DFT results

With RPBE+D3, we obtain for BiSb₃SeTe₅ (R3m) (-1.5% uniaxial strain along [1-100]) (remark: doubtful: the gap is so narrow that the bands may be crossed or inverted) a computed E_gap of 0.1 eV.
Experimentally, ZnSiN2 (Pna21) has a = 5.246, b = 6.28, c = 5.022 Å (powder XRD, on the paper's own axes). Calculations on orthorhombic ZnSiN2 (Pna21) with DFT (PBEsol) yield an a of 5.240 Å, a cell length b of 6.241 Å, a c-axis lattice parameter of 5.029 Å, a volumetric mass density of 4.906 g/cm³, a mean nearest-neighbour (NN) spacing of 1.815 Å and a smallest first-neighbour distance of zinc of 2.022 Å.
Calculations on AlB3P4 (Imm2) with r²SCAN+D3(BJ) (remark: doubtful) yield an orientationally averaged effective hole mass (harmonic average) of 0.447 m_e.
With PBE+D3, we obtain for Rb₅PCl₂ (P4/mmm) (remark: doubtful: it includes the strain energy of another functional's geometry) a heat of formation of -1.0 eV/atom.
With DFT (PBEsol), we obtain for ZrNbN₂ (P6̄m2) a heat of formation of -1.5 eV/atom.
With PET-OMat-S (machine-learned potential), we obtain for HfTiNbN3 (P-3m1) (P-3m1 order with 33% unlike pairs) a B0 of 269 GPa.
With PET-OMat-S (machine-learned potential), we obtain for AgCuAs₂Te₂ (Pmn2₁) (remark: without LO-TO splitting) a highest Γ-point phonon frequency of 218 1/cm.
With HSE06 hybrid DFT, we obtain for a sheet of WMoSe4 (-0.5% biaxial strain in its plane) a computed E_gap of 2.1 eV.
Calculations on Cu3Au-type PaIr₃ with DFT (PBEsol) yield a N(E) within ~0.2 eV of EF of 0.466 states/eV per atom and an average band velocity magnitude at EF of 6.362 10⁵ m/s.
With HSE06 hybrid DFT, we obtain for a 2D form of HgI₂ a CBM depth below vacuum of 3.9 eV.
In experiments on unstrained ZrAl3 (tetragonal, I4/mmm), the band gap is 0 eV (a metal, no gap). With DFT (PBEsol), we obtain for ZrAl3 (I4/mmm) (on the lattice of TiAl3) a computed E_gap of 0.0 eV.
Calculations on TaNbN₂ (Pmm2) (+1% biaxial strain in the (001) plane) with DFT (PBE) (remark: doubtful) yield a N(E) within ~0.2 eV of EF of 0.053 states/eV per atom.
With PET-OMAD-S (machine-learned potential), we obtain for MoPbS₄ (Cmmm) a heat of formation of -0.2 eV/atom.
Calculations on Ge₅Si₉ (R3m) with DFT (PBEsol) yield a volume per atom of 21 A^3/atom.
When unstrained SiC (3C, F-43m) is measured, the smallest direct gap is 6.0 eV (298 K). Calculations on 2H-SiC (P63mc) (-1.5% biaxial strain in the (0001) plane) with PBE0@PBE yield a computed minimum direct band gap of 5.958 eV.
Calculations on Cr₃ReSi₄ (R3) with MACE-MPA-0 (machine-learned potential) yield a volume per atom of 13 A^3/atom.